Simulation summary

## Ag4TiTe2S2 (C2)
r²SCAN results
energy of formation: -0.46 eV/atom

## scheelite-type silver pertechnetate
LDA results
volume: 12.3 Å³/atom
expt.: volume 13.84 Å³/atom (100 K, diffraction)

## BaSrCa2Sb2O (I4mm), biaxial ε∥ = -3.6%, (001) plane
PBEsol0 results
computed band gap: 1.65 eV

## TiNiSb (P63mc)
r²SCAN+rVV10 results
energy of formation: -0.52 eV/atom

## Na2Pd3Se4 (Fmmm)
rMS-RPBEl results
hole mass (harmonic mean over directions): 0.606 m_e

## ordered Ga0.5Al0.5N (Cm), uniaxial strain ∥ [100]: +2.25%, transverse dimensions constant
WC results
computed band gap: 2.80 eV

## Cu2ZrP2 (P-3m1), under uniaxial strain of +1.5% in the [0001] direction
HSE results
density of states within about 0.2 eV of the Fermi level: 0.092 states/eV per atom
energy relative to the unstrained cell: 2.080 meV/atom
uniaxial stress, positive in tension: 2.852 GPa

## HfSiO4 (I41/amd), +1% uniaxial strain along [001]
SevenNet-l3i5 (machine-learned potential) results
remark: without LO-TO splitting
top optical phonon: 957 cm-1
expt.: unstrained HfSiO4 (I41/amd): highest zone-centre phonon 1022 cm⁻¹ (powder, Raman spectroscopy)

## Zn3Al (Pm-3m)
SevenNet-l3i5 (machine-learned potential) results
volume: 15.5 Å³/atom

## HfTaNbIr (F-43m)
HSE results
density of states within about 0.2 eV of the Fermi level: 0.738 states/eV per atom
mean Fermi velocity: 3.950 10⁵ m/s

## B3 zinc oxide, under uniaxial strain of -1.6% in the [110] direction
LDA results
lowest optical phonon at the zone centre (negative if imaginary): 399.6 cm⁻¹

## In3GaTe2SeS (Cm)
HSEsol results
remark: doubtful: it includes the strain energy of another functional's geometry
energy of mixing from In3GaTe2Se2 and In3GaTe2S2 in the Cm structure: -2.349 meV/atom

## MgScGaS4 (Imma), in the MgScInS4 lattice
HSE results
computed band gap: 1.35 eV

## tantalum pentoxide (Ta2O5) (Pmmn), under uniaxial strain of -1.5% in the [010] direction
HSE results
computed smallest direct gap: 4.586 eV
expt.: unstrained Ta2O5 (Amm2): band gap 4.0 eV (powder, diffuse reflectance)

## Sn3PbCl8 (Cm)
GGA-PBEsol results
hole mass (harmonic mean over directions): 1.274 m_e
shear modulus (Hill average): 8.06 GPa
Young's modulus (Hill average): 21.16 GPa
highest zone-centre vibration of the computed cell: 210.6 cm⁻¹
energy of mixing from PbCl2 and SnCl2 in the P21/m structure: 1.584 meV/atom
Poisson's ratio (Hill average): 0.314

## RbAuO2 (C2/m)
SevenNet-l3i5+D3(BJ) (machine-learned potential) results
remark: without LO-TO splitting
top optical phonon: 539 cm-1

## K2NiF4-type rubidium tetrafluorozincate
r²SCAN results
density: 4.436 g/cm³
mean distance to the nearest neighbour: 2.261 Å
lattice constant a: 4.134 Å
lattice constant c: 13.68 Å
mean distance from the Zn site to its 6 nearest neighbours: 2.050 Å
expt.: a = 4.104, c = 13.28 Å (K2NiF4 type)

## Sn2Ge7CSi2 (P1)
HSE results
remark: doubtful: it includes the strain energy of another functional's geometry
energy of formation: 0.23 eV/atom

## ScPtAs (F-43m)
TM results
volume: 19.0 Å³/atom

## HfTiCN (R3m), at p = 7.5 GPa
HSE results
computed band gap: 0.00 eV

## NbRh (Pm-3m)
LDA results
remark: without LO-TO splitting
top optical phonon: 60 cm-1

## KRb2Nb3O9 (P3m1)
r²SCAN results
mean electron mass: 1.10 m_e

## silver cadmium iodide (Ag2CdI4) (P-42m)
r²SCAN results
volume: 38.4 Å³/atom

## Cu3NbS3Se (R3m)
r²SCAN results
remark: without LO-TO splitting
top optical phonon: 428 cm-1

## W3NbSi8 (P4/mmm)
HSE results
density of states within about 0.4 eV of the Fermi level: 0.152 states/eV per atom

## HfZrPtN (P-6m2)
r²SCAN-L results
energy of formation: -1.29 eV/atom

## TaNb3AsBi3 (Pmm2), under uniaxial strain of +2.4% in the [010] direction
HSE results
volume: 21.3 Å³/atom

## Zn2BiSbO6 (R-3)
SevenNet-0 (machine-learned potential) results
lowest optical phonon at the zone centre (negative if imaginary): 21.89 cm⁻¹

## scheelite calcium tungstate, under uniaxial strain of +2% in the [001] direction
HSE results
computed smallest direct gap: 5.838 eV
energy relative to the unstrained cell: 1.603 meV/atom
uniaxial stress, positive in tension: 1.902 GPa

## MgBe2F6 (P-31m)
rMS-RPBEl results
volume: 9.0 Å³/atom

## Ba2Sr2Mg4Si3Ge (I4mm)
GAM results
energy of formation: -0.03 eV/atom

## SnCd2ZnO4 (Imma)
r²SCAN+rVV10 results
energy of formation: -1.17 eV/atom